MgVO$_2$ in I4$_1$/amd, no. 141
functional: r²SCAN+U
bulk modulus: 177 GPa

rock-salt MgSe
functional: r2SCAN meta-GGA
bulk modulus: 66 GPa
measured: bulk modulus = 62.8 GPa (powder, energy-dispersive X-ray diffraction under pressure)

K$_2$Na$_6$PdGa in P4/nmm, no. 129
functional: r2SCAN meta-GGA
formation energy: -0.10 eV per atom

VNiGa in F$\bar{4}$3m, no. 216
functional: r2SCAN meta-GGA
volume: 14.0 Å³ per atom